hexagonal VNbC2 (P-6m2), lattice fixed to that of TaNbC2 | HISS (remark: without LO-TO splitting) | ω_max(Γ) 675 cm^-1
rhombohedral TiCl2 (R3m) | optB88-vdW (remark: without LO-TO splitting) | ω_max(Γ) 385 cm^-1
rhombohedral ordered MgSe0.5Te0.5 (R-3m), uniaxially strained by -0.5% along [1-100] | HSE (remark: without LO-TO splitting) | ω_max(Γ) 309 cm^-1
wakefieldite (YVO4) | GGA-PBEsol (remark: without LO-TO splitting) | ω_max(Γ) 900 cm^-1; vs lab value: highest zone-centre phonon = 891.1 cm⁻¹ (Raman)
BaSrCu2S2F2 (P4mm) | BEEF-vdW (remark: without LO-TO splitting) | ω_max(Γ) 291 cm^-1
orthorhombic Ba3SrHf4O12 (Amm2), (001)-plane biaxial strain: +3.6% | r²SCAN (remark: doubtful; without LO-TO splitting) | ω_max(Γ) 797 cm^-1
tetragonal ordered Hf0.5Zr1.5Cu (P4mm), lattice fixed to that of HfZr3Au2 | r²SCAN (remark: without LO-TO splitting) | ω_max(Γ) 181 cm^-1
tetragonal VRu2Zn (P4/mmm) | GGA-PBEsol (remark: without LO-TO splitting) | ω_max(Γ) 257 cm^-1
cubic Ta3As (Pm-3n), lattice fixed to that of V3As | MACE-MPA-0 (machine-learned potential) (remark: without LO-TO splitting) | ω_max(Γ) 319 cm^-1
tetragonal Cs2MoOBr5 (I4mm), lattice fixed to that of Cs2MoOCl5 | r²SCAN (remark: without LO-TO splitting) | ω_max(Γ) 968 cm^-1
Cu3Au-type NbIr3, uniaxially strained by +2% along [110] | PET-MAD-S 1.6 (machine-learned potential) (remark: without LO-TO splitting) | ω_max(Γ) 172 cm^-1
orthorhombic Sb2Se3 (Pnma), -3% biaxial strain in the (100) plane | PET-OMat-S+D3(BJ) (machine-learned potential) (remark: without LO-TO splitting) | ω_max(Γ) 215 cm^-1; vs lab value: unstrained Sb2Se3 (orthorhombic Pbnm, Pnma): highest zone-centre phonon = 213.3 cm⁻¹ (single crystal, Raman spectroscopy)
monoclinic CaCdSn3O8 (Cm) | GGA-PBEsol (remark: without LO-TO splitting) | ω_max(Γ) 617 cm^-1
orthorhombic ZrSn3O8 (Pmmm) | r²SCAN (remark: without LO-TO splitting) | ω_max(Γ) 777 cm^-1
tetragonal PoGa2S4 (I4/m) | r²SCAN (remark: without LO-TO splitting) | ω_max(Γ) 402 cm^-1
tetragonal TiSiC2 (P-4m2), uniaxially strained by +2% along [001] | r²SCAN (remark: without LO-TO splitting) | ω_max(Γ) 824 cm^-1
trigonal Sr3Ag2Mg2P4 (P-3m1), (10-10)-plane biaxial strain: -2% | PET-OMAD-S (machine-learned potential) (remark: without LO-TO splitting) | ω_max(Γ) 333 cm^-1
CdY2Ag (P4/mmm), +2.4% biaxial strain in the (001) plane | r²SCAN (remark: without LO-TO splitting) | ω_max(Γ) 148 cm^-1
orthorhombic Al4CO4 (Cmc2_1), uniaxially strained by -1% along [010] | GGA-PBEsol (remark: without LO-TO splitting) | ω_max(Γ) 895 cm^-1
monoclinic ScBiO3 (Cc) | r²SCAN (remark: without LO-TO splitting) | ω_max(Γ) 662 cm^-1
Sc2ZrN3 (Immm), -1% uniaxial strain along [010] | GGA-PBEsol (remark: without LO-TO splitting) | ω_max(Γ) 552 cm^-1
orthorhombic Ti6HfTa2In3 (Cmmm) | PET-OMat-S (machine-learned potential) (remark: without LO-TO splitting) | ω_max(Γ) 235 cm^-1
cubic LiCu3 (Pm-3m) | vdW-DF2 (remark: without LO-TO splitting) | ω_max(Γ) 344 cm^-1
tetragonal BaLaIn2 (P4/mmm) | PET-OMAD-S (machine-learned potential) (remark: without LO-TO splitting) | ω_max(Γ) 98 cm^-1
orthorhombic Cu2GeSeTe2 (Cmc2_1) | PET-OMat-S (machine-learned potential) (remark: without LO-TO splitting) | ω_max(Γ) 212 cm^-1
hexagonal NbCoP (P-62m) | GGA-PBEsol (remark: without LO-TO splitting) | ω_max(Γ) 409 cm^-1
triclinic KB3S5 (P1), uniaxially strained by -1.2% along [010] | MACE-MPA-0 (machine-learned potential) (remark: without LO-TO splitting) | ω_max(Γ) 858 cm^-1
orthorhombic ordered Mg0.25Cd0.75Te (Pmm2), [001]–[010] shear strain: +1.2% | GGA-PBEsol (remark: without LO-TO splitting) | ω_max(Γ) 251 cm^-1
hexagonal TiWInC (P6_3mc) | PET-OMat-S (machine-learned potential) (remark: without LO-TO splitting) | ω_max(Γ) 667 cm^-1
tetragonal ordered Ga0.5Al0.5N (P4/mmm) | GGA-PBEsol (remark: without LO-TO splitting) | ω_max(Γ) 641 cm^-1
zinc-blende InN | DFT-LDA (remark: without LO-TO splitting) | ω_max(Γ) 469 cm^-1; vs lab value: InN (F-43m): highest zone-centre phonon = 457 cm⁻¹ (film, Raman scattering)
rhombohedral Sb3S2 (R-3m) | WC (remark: without LO-TO splitting) | ω_max(Γ) 225 cm^-1